Computed values

Calculations on ScPdNi4 [F-43m] with MS2 yield a DOS within ~0.4 eV of EF of 1.067 states/eV per atom. Calculations on the V_Br⁰ defect (site 2 of 2) in Cu₂HgBr₃I [No. 8] (35-atom supercell) with r²SCAN yield an average outward displacement of the defect's nearest neighbors of -0.649 Å and a largest atomic shift in the host crystal of 2.536 Å. With r²SCAN, we obtain for the (100) facet of Pd₂NiF₈ [No. 12] (13.4 Å slab) (remark: not the ground state) a surface formation energy of 0.94 J m⁻². Calculations on β-TiCu₄ with BEEF-vdW (remark: doubtful: it includes the strain energy of another functional's geometry) yield a ΔHf of -0.05 eV/atom. Experimentally, it has a formation enthalpy of -27.65 kJ/mol (calorimetry). With GGA-PBEsol, we obtain for a (110)-oriented slab of SrFeN₂ (about 9 Å thick, orientation given in the ordered crystal's axes, with arsenic in place of the outermost nitrogen) a DOS within ~0.2 eV of EF of 0.554 states/eV per atom. Calculations on Hf₄Zr₂GaSb₂ [No. 38] with rSCAN yield a DOS within ~0.4 eV of EF of 0.370 states/eV per atom. With HSE, we obtain for Ru₄RhAl₅ [No. 123] a computed band gap of 0.00 eV. Calculations on a free-standing 2D crystal of ZrS₂ with HSE yield a valence band maximum below the vacuum level of 7.15 eV. Calculations on the Ru_Pt defect in damiaoite (PtIn₂) (substitution level 1/8) with r²SCAN yield a unit-cell parameter a of 6.397 Å, a mean dopant–neighbour distance over the 8 closest atoms of 2.733 Å and a change in average atomic volume of -0.312 %. With DFT-LDA, we obtain for the P_S defect (site 2 of 2) in Sc₆Se₂S₃ [No. 12] (substitution level 1/9) a DOS within ~0.4 eV of EF of 0.536 states/eV per atom. Calculations on the (11-20) surface of NaLiZnTe2 [P3m1] (8.8 Å film) with MS-B86bl (remark: doubtful: it includes the strain energy of another functional's geometry) yield a surface formation energy of 0.18 J m⁻². With DFT-LDA, we obtain for Y₈CP₃S₄ [No. 166] a DOS within ~0.4 eV of EF of 0.272 states/eV per atom. Calculations on the (010) facet of Ge₃Se₂Te [No. 11] (8.1 Å slab) with HSE yield an E_vac − E_CBM of 4.04 eV. With SCAN+rVV10, we obtain for Cu₂ZnSiO₄ [No. 12] (remark: doubtful: it includes the strain energy of another functional's geometry) a ΔHf of -1.69 eV/atom. With PET-OMat-S+D3(BJ) (machine-learned potential), we obtain for the (010) facet of GaAlS₂Se [No. 8] (9.3 Å slab) (remark: doubtful: the cells may differ in a second way, such as a distortion that only some of them made, so their differences needn't come from the stated change) a surface formation energy of 0.62 J m⁻². Calculations on CaPbCu₂As₂F₂ [No. 74] with PET-MAD-S 1.6 (machine-learned potential) yield a volume per atom of 17.5 Å3/atom. Calculations on a neutral Cl vacancy in TlCdCrCl6 [P312] (27-atom cell) with HSE yield a computed highest occupied to lowest unoccupied eigenvalue gap of 2.373 eV, a net spin magnetisation per cell of 10 μB and a maximum spin magnetic moment on a single atom of 3.588 μB. Calculations on rhombohedral CaUO₄ with HSE (remark: doubtful) yield a me* of 3.17 mₑ. With r²SCAN, we obtain for the Ta_Fe defect (next to 4 Fe and 4 Si) in Fe₃Si [No. 225] (substitution level 1/24) a unit-cell parameter a of 5.672 Å, a mean dopant–neighbour distance over the 8 closest atoms of 2.575 Å and a change in average atomic volume of 2.748 %. With HSE, we obtain for the Se_S defect in CsCeS₂ [No. 166] (substitution level 1/14) a computed highest occupied to lowest unoccupied eigenvalue gap of 2.406 eV, a net spin magnetisation per cell of 7 μB and a maximum spin magnetic moment on a single atom of 0.983 μB. With HSE, we obtain for a neutral Ge-on-As antisite (site 4 of 4) in a sheet of GeAs2 (48-atom cell) a computed largest eigenvalue gap in the neighborhood of the Fermi level of 0.670 eV, a computed highest occupied to lowest unoccupied eigenvalue gap of 0.656 eV, a net spin magnetisation per cell of 1 μB and a maximum spin magnetic moment on a single atom of 0.269 μB. Calculations on Ni substituting for Pt (next to 2 Ag and 10 Pt) in Pt13Ag3 [P-6m2] (1 in 26) with r²SCAN (remark: doubtful) yield a net spin magnetisation per cell of 1.766 μB. With HSE, we obtain for Pb₅SSe₃Te [No. 107] a volume per atom of 30.3 Å3/atom. Calculations on the V_Pt⁰ defect (site 1 of 3) in Sr₂Pt₄AlGe₃ [No. 115] (supercell size: 30 atoms, reference: pure elements) with PET-MAD-S 1.6 (machine-learned potential) yield a formation energy E_f of 1.30 eV.